Computed values

| Compound | Space group | System | Theory | Remark | ω_max(Γ) [1/cm] | expt. |
|---|---|---|---|---|---|---|
| orthorhombic Mo1 Ti1 | Cmmm, #65 | +2% uniaxial deformation along [001] | MACE-MPA-0 (machine-learned potential) | without LO-TO splitting | 222 | - |
| cubic BAs | F-43m | +3.38% shear strain between [001] and [110] | PET-OMat-S (machine-learned potential) | without LO-TO splitting | 699 | unstrained BAs (zinc blende, F-43m): highest zone-centre phonon 698 cm⁻¹ (single crystal, 294 K, Raman spectroscopy) |
| Sc2Te3 | - | sheet, +2% uniaxial strain along a shortest lattice vector | PET-MAD-S 1.6 (machine-learned potential) | without LO-TO splitting | 246 | - |
| Co3S4 | Fd-3m | +2.25% biaxial strain in the (001) plane | GGA-PBEsol | without LO-TO splitting | 418 | Co3S4 (cubic thiospinel, Fd-3m): highest zone-centre phonon 389 cm⁻¹ (film, Raman spectroscopy) |
| beta-HgS | - | - | r²SCAN | without LO-TO splitting | 157 | HgS (F-43m): highest zone-centre phonon 177 cm⁻¹ (film, optical spectra) |
| rock-salt NbC | Fm-3m | - | GGA-PBEsol | without LO-TO splitting | 543 | zone-centre TO phonon 17 THz (zone-centre optical mode, TO and LO not distinguished) |
| hexagonal close-packed Ti | - | - | vdW-DF-C09 | without LO-TO splitting | 193 | - |
| cubic BaSnO3 | - | +1% uniaxial deformation along [111] | CHGNet 0.3.0 (machine-learned potential) | without LO-TO splitting | 514 | BaSnO3 (cubic perovskite, Pm-3m): highest zone-centre phonon 723 cm⁻¹ (single crystal, LO3 mode, flux-grown, far-IR spectroscopy) |
| orthorhombic Li1 N3 Si2 | Cmc21, #36 | shear strain of +2.25% between the [100] and [001] directions | DFT-LDA | without LO-TO splitting | 1071 | - |
| Y2Sc2GaN5 | R3m | - | PET-OMAD-S (machine-learned potential) | without LO-TO splitting | 629 | - |
| beta-PbF2 | - | - | GGA-PBE | without LO-TO splitting | 239 | highest zone-centre phonon 257 cm⁻¹ (300 K, Raman scattering) |
| monoclinic Pb1 Si5 Sn2 | Pm, #6 | - | GFN1-xTB (tight binding) | without LO-TO splitting | 478 | - |
| tetragonal Al1 C1 N2 Nb2 | I4mm, #107 | - | SevenNet-l3i5 (machine-learned potential) | without LO-TO splitting | 650 | - |
| InBr | - | sheet | DFT-LDA | without LO-TO splitting | 141 | - |
| tetragonal Co1 Pd1 Si2 | P4mm, #99 | - | SevenNet-0 (machine-learned potential) | doubtful: it relaxed to a cell whose proportions differ from the given one's by over 8%; without LO-TO splitting | 365 | - |
| rhombohedral ordered Si0.5Ge0.25Sn0.25 | R3m, #160 | - | r²SCAN | without LO-TO splitting | 390 | - |
| rhombohedral Ag1 F2 H1 | R-3m, #166 | - | r2SCAN+D4 | without LO-TO splitting | 1469 | - |
| cubic Ca3 F3 P1 | Pm-3m, #221 | - | GGA-PBEsol | without LO-TO splitting | 406 | - |
| monoclinic Ba2 La1 Nb1 O6 | C2/m, #12 | under biaxial strain of -1.2% in the (001) plane | GGA-PBEsol | without LO-TO splitting | 759 | - |
| NiGe | Pm-3m | - | TPSS | without LO-TO splitting | 160 | - |
| Be2ZnCd3O6 | P1 | - | SevenNet-0+D3(BJ) (machine-learned potential) | without LO-TO splitting | 776 | - |
| ordered W0.5Mo0.5SSe | - | atomically thin sheet, in-plane strain: +1.5%, biaxial | PET-OMat-S (machine-learned potential) | without LO-TO splitting | 391 | - |
| cubic O3 W1 | Pm-3m, #221 | - | PET-OMat-S (machine-learned potential) | without LO-TO splitting | 621 | - |
| trigonal C1 Nb2 | P-3m1, #164 | - | GGA-PBE | without LO-TO splitting | 605 | - |
| monoclinic C1 O8 Si2 Sn1 | C2, #5 | - | GGA-PBE | without LO-TO splitting | 1140 | - |
| TiO2 | P3221 | -2.4% biaxial strain in the (11-20) plane | GGA-PBEsol | without LO-TO splitting | 960 | unstrained TiO2 (rutile, P42/mnm): highest zone-centre phonon 826 cm⁻¹ (single crystal, B2g mode) |
| tetragonal Ba1 Nb1 Sb2 | I4/mmm, #139 | - | SevenNet-l3i5 (machine-learned potential) | without LO-TO splitting | 197 | - |
| trigonal Hg3 S1 Se1 Te1 | P3m1, #156 | - | Stillinger-Weber (force field) | without LO-TO splitting | 331 | - |
| monoclinic As1 Ca2 Cl3 P2 Si2 | Cm, #8 | - | MACE-MPA-0 (machine-learned potential) | without LO-TO splitting | 435 | - |
| trigonal Al5 In1 N6 | P31m, #157 | - | PET-OMAD-S (machine-learned potential) | without LO-TO splitting | 747 | - |
| Mg2TiGeO6 | R3 | - | rigid-ion Morse (force field) | without LO-TO splitting | 831 | - |
| MgPbO2 | P4/nmm | -1.6% uniaxial strain along [001] | GGA-PBEsol | without LO-TO splitting | 641 | - |